We ran WC on cubic MoWCo4 (space group F-43m, #216) and found that its theoretical band gap is 0.00 eV.
When rhombohedral GaCdInO4 (space group R3m, #160) (pressurized to 7.5 GPa) is calculated with r²SCAN+rVV10, the volume is 12.1 Å³ per atom.
When HfNbVSi6 (space group P2) is calculated with DFT-PBE, the volume is 14.6 Å³ per atom.
We ran vdW-DF on orthorhombic Ba3HfTi2O9 (space group Pmm2, #25) (+2.4% (100) biaxial strain) and found that its theoretical smallest direct gap is 2.627 eV.
We ran HSE06@PBE on HfZrBr8 (space group P2) and found that its theoretical smallest direct gap is 4.254 eV.
When InP (F-43m) is measured, the volume is 25.41 Å³/atom (diffraction). When zinc-blende InP (space group F-43m, #216) is calculated with PET-MAD-S 1.6 (machine-learned potential), the volume is 25.7 Å³ per atom.
When tetragonal TiWRu2 (space group P4/mmm, #123) is calculated with DFT-PBEsol, the lattice constant a is 2.949 Å, the lattice constant c is 6.582 Å, the density is 12.58 g/cm³ and the mean distance to the nearest neighbour is 2.623 Å.
When tetragonal KAg2PS4 (space group I-42m, #121) is calculated with DFT-PBEsol, the electron effective mass is 0.23 electron masses.
When tetragonal BaPbSn2O6 (space group P4/mmm, #123) (keeping the BaPbTi2O6 lattice) is calculated with MS2, the electron effective mass is 0.31 electron masses.
When tetragonal Rb2BrI (space group P4/mmm, #123) (keeping the Cs2BrI lattice) is calculated with DFT (LDA), the bulk modulus is 14 GPa.
In the lab, CaMnO3 (Pnma) shows an ordered moment of 2.6 μB (for Mn). We ran LDA+U on CaMnO3 (space group Pm-3m) and found that its largest spin moment on one atom is 2.875 μB.
When orthorhombic InAlAsP (space group Pmn2_1, #31) (keeping the InGaAsP lattice) is calculated with PET-OMat-S (machine-learned potential), the bulk modulus is 61 GPa.
We ran AM05 on AuInTe2 (space group P3m1) and found that its formation energy is -0.16 eV per atom.
We ran DFT-PBEsol on Rb4GaVF12 (space group P-3m1) (remark: doubtful) and found that its theoretical band gap is 1.24 eV.
Experiment gives Mg (P63/mmc) a highest zone-centre phonon of 7.23 THz, or 241 cm⁻¹ (hcp, 290 K, Γ3+ mode, from force-constant fit to measured phonon data). When hcp Mg (space group P6_3/mmc, #194) is calculated with PET-OMAD-S (machine-learned potential) (remark: without LO-TO splitting), the highest zone-center phonon is 250 cm⁻¹.
As measured, WC (P-6m2) has a bulk modulus of 384 GPa (multi-anvil XRD equation of state). When cubic WC (space group F-43m, #216) is calculated with DFT-PBEsol, the bulk modulus is 280 GPa.
In experiments on CdTe (F-43m), the highest zone-centre phonon is 141 cm⁻¹ (Raman scattering). We ran DFT-PBEsol on wurtzite CdTe (remark: without LO-TO splitting) and found that its highest zone-center phonon is 145 cm⁻¹.
When tetragonal PbHg3SeTe3 (space group P4/mmm, #123) (pressurized to 1.5 GPa) is calculated with DFT-PBEsol, the change in volume is -2.562 %.
We ran DFT-PBEsol on tetragonal MnFePdNi5 (space group P4/mmm, #123) and found that its volume is 11.3 Å³ per atom.
We ran DFT-PBE on orthorhombic TlSbSn2O6 (space group Amm2, #38) and found that its theoretical smallest direct gap is 1.253 eV.
When trigonal Ba2SrSi6 (space group P-3m1, #164) (biaxially strained by +1.5% in the (10-10) plane, cell otherwise fixed) is calculated with DFT-PBEsol, the mean distance to the nearest neighbour is 2.700 Å, the shortest distance from Sr to its first shell of neighbours is 3.161 Å and the longest distance from Sr to its first shell of neighbours is 3.187 Å.
We ran PET-OMat-S (machine-learned potential) on trigonal GaAlAsSb (space group P3m1, #156) (remark: without LO-TO splitting) and found that its highest zone-center phonon is 312 cm⁻¹.
When orthorhombic GaSc3N4 (space group Imma, #74) is calculated with LAK (remark: doubtful: it includes the strain energy of another functional's geometry), the formation energy is -1.58 eV per atom.
When monoclinic Ga3TeSe2 (space group Cm, #8) is calculated with PBE+D3(BJ), the shortest distance from Ga to its first shell of neighbours is 2.438 Å and the longest distance from Ga to its first shell of neighbours is 2.672 Å.
When WTiSe4 (space group P-6m2) is calculated with GFN1-xTB (tight binding) (remark: without LO-TO splitting), the highest zone-center phonon is 297 cm⁻¹.
We ran DFT (LDA) on trigonal Ge2Si (space group P3m1, #156) (remark: without LO-TO splitting) and found that its highest zone-center phonon is 404 cm⁻¹.
In experiments on PbSe (Fm-3m), the shear modulus is 26.2 GPa (isotropic average of measured elastic constants), the Young's modulus is 66.9 GPa (clausthalite), the C11 is 123.7 GPa (rock salt, 298 K), the C12 is 19 GPa (300 K), the C44 is 15.53 GPa (cubic, single crystal, 298 K) and the Poisson's ratio is 0.291 (isotropic average of measured elastic constants). When rock-salt PbSe (space group Fm-3m) is calculated with DFT-r2SCAN, the shear modulus (Hill average) is 29.70 GPa, the Young's modulus (Hill average) is 74.82 GPa, the elastic constant C11 is 129.3 GPa, the elastic constant C12 is 13.21 GPa, the elastic constant C44 is 18.30 GPa and the Poisson's ratio (Hill average) is 0.260.
When ZnNiCd2F8 (space group Immm) is calculated with DFT-PBE, the magnetic moment is 0.17 μB per atom.
We ran DFT-PBEsol on tetragonal KSbO2S (space group P4mm, #99) (applied [001]–[110] shear of +2.25%) (remark: doubtful) and found that its density of states within about 0.2 eV of the Fermi level is 0.303 states/eV per atom.
When trigonal CrCuSeTe (space group P3m1, #156) is calculated with DFT-PBEsol, the magnetic moment is 0.76 μB per atom.
When cubic Mg2OsH6 (space group Fm-3m, #225) (+1% (111) biaxial strain) is calculated with PW91, the energy relative to the unstrained cell is 0.588 meV/atom and the mean in-plane stress, positive in tension is 1.617 GPa.
We ran PET-OMAD-S (machine-learned potential) on rhombohedral Ag5As (space group R32, #155) (+0.8% (0001) biaxial strain) and found that its energy relative to the unstrained cell is 0.613 meV/atom and its mean in-plane stress, positive in tension is 0.777 GPa.